We ran GGA-PBEsol on Cd1 S1 Sb1 Sc1 (R3m) and found that its calculated lowest direct bandgap is 0.370 eV. Experimentally, Bi2SeTe2 (R-3m) has a band gap of 0.3 eV (n-type). We ran HSE06 hybrid DFT on tetradymite-type Bi2SeTe2 (R-3m) and found that its calculated lowest direct bandgap is 0.674 eV. When the magnesium niobium sulfide MgNb2S4 (Imm2) (under 4 GPa) is calculated with B3PW91, the calculated lowest direct bandgap is 1.499 eV. In the lab, Ga0.25Al0.75As (alloy, F-43m) shows a smallest direct gap of 2.42 eV (300 K, Schottky barrier photoresponse). When ordered Ga0.25Al0.75As (P-43m) is calculated with HSE06@PBE, the calculated lowest direct bandgap is 2.005 eV. We ran HSE06 hybrid DFT on ordered PtTeSe1.5S2.5 (P1) and found that its calculated lowest direct bandgap is 0.868 eV. When C9H11ClN2O (P-1) (under 0.5 GPa) is calculated with HSE06+D3, the calculated lowest direct bandgap is 3.785 eV. We ran HSE06 hybrid DFT on ordered AlAs0.375Sb0.625 (R3m) and found that its calculated lowest direct bandgap is 1.167 eV. We ran rev-vdW-DF2 on HgTl2PbBr4 (C2/m) (-1.5% biaxial strain in the (100) plane) and found that its calculated lowest direct bandgap is 2.171 eV. We ran HSE06 hybrid DFT on ordered In0.2Al0.8P0.2Sb0.8 (I-4) (under 1 GPa) and found that its calculated lowest direct bandgap is 2.081 eV. We ran DFT-LDA on O7 P2 Pb2 (C2/m) and found that its calculated lowest direct bandgap is 3.090 eV. When the potassium thallium bismuth hydride KTlBiH (P3m1) (at the lattice parameters of KInBiH) is calculated with r2SCAN+D3(BJ) (remark: doubtful: the gap is so narrow that the bands may be crossed or inverted), the calculated lowest direct bandgap is 0.050 eV. When C18H10Cl2O2Te2 (P21/c) is calculated with DSH, the calculated lowest direct bandgap is 2.570 eV. When NbVO5 (Cc) (+3% uniaxial strain along [010], other dimensions held) is calculated with r2SCAN meta-GGA, the calculated lowest direct bandgap is 2.491 eV. We ran PBE0 on Ag2 Ba1 Mg1 O8 V2 (P-3) (uniaxial [0001] strain of +1.6%, laterally clamped) and found that its calculated lowest direct bandgap is 5.393 eV. When C6H5FN2S2 (P21/c) is calculated with HSE06+D3, the calculated lowest direct bandgap is 3.925 eV and the direction-averaged hole mass m_h (harmonic mean) is 4.240 m0. We ran PBE0 on the nickel mercury fluoride NiHgF6 (R-3) and found that its calculated lowest direct bandgap is 3.902 eV. When n-decane (C10H22) (under 1.5 GPa) is calculated with HSE06+D3, the calculated lowest direct bandgap is 8.341 eV. We ran vdW-DF-cx on MgAlInSiO6 (R3) and found that its calculated lowest direct bandgap is 3.791 eV. When C14H4Te12 (P-1) is calculated with HSE06+D3(BJ), the calculated lowest direct bandgap is 1.063 eV. When the tin platinum sulfide Sn2PtS6 (C2/m) (under 6 GPa) is calculated with HSE06+D3(BJ), the calculated lowest direct bandgap is 2.034 eV and the direction-averaged hole mass m_h (harmonic mean) is 0.478 m0. We ran HSE06+D3 on F3 P1 (Ama2) and found that its calculated lowest direct bandgap is 7.513 eV and its direction-averaged hole mass m_h (harmonic mean) is 4.989 m0. When C12H10Cl2ZnN2O4 (P-1) (under uniaxial strain of -3% in the [100] direction) is calculated with HSE06+D3, the calculated lowest direct bandgap is 3.903 eV, the strain energy is 1.063 meV per atom and the axial stress under uniaxial loading (tensile positive) is -1.003 GPa. We ran HSE12s on Mg3 Pb3 Se2 Te4 (P3m1) (at the lattice parameters of Mg3Cd3Se2Te4) and found that its calculated lowest direct bandgap is 1.074 eV. We ran r2SCAN+D3(BJ) on C2 N2 Se3 (Pnma) and found that its calculated lowest direct bandgap is 2.217 eV. As measured, HfS3 (monoclinic ZrSe3-type, P21/m) has a smallest direct gap of 2.3 eV (nanostructure, UV-vis-NIR absorption). When the hafnium sulfide HfS3 (P2_1/m) is calculated with DFT-LDA, the calculated lowest direct bandgap is 0.970 eV. We ran CAM-B3LYP on the calcium aluminum arsenide CaAl2As2 (R-3m) and found that its calculated lowest direct bandgap is 4.123 eV. We ran HSE06@PBE on the magnesium silver fluoride MgAg2F12 (P-4m2) and found that its calculated lowest direct bandgap is 2.651 eV. We ran DSH on PbSiTeO6 (P-6c2) and found that its calculated lowest direct bandgap is 5.150 eV. In experiments on unstrained SrTiO3 (cubic perovskite, Pm-3m), the smallest direct gap is 3.75 eV (Γ-Γ). When cubic SrTiO3 (+1.2% equibiaxial strain in (111)) is calculated with LDA (VWN), the calculated lowest direct bandgap is 2.010 eV. When a 2D form of C3NH5Br is calculated with HSE06 hybrid DFT, the calculated lowest direct bandgap is 5.188 eV. We ran evGW@r2SCAN on the lead cadmium tin sulfide Pb2CdSnS4 (R-3m) and found that its calculated lowest direct bandgap is 0.751 eV. We ran GW (G0W0 from r2SCAN) on a 2D form of ordered MoSSe0.5Te0.5 and found that its calculated lowest direct bandgap is 2.235 eV.